DFT results

Compound & Symmetry & Method & ΔHf [eV per atom] & expt. \\
\hline
Pb3La4 & I-43d & r2SCAN+rVV10 & -0.8 & formation enthalpy = -489.1 kJ/mol (300 K, direct isoperibol calorimetry) \\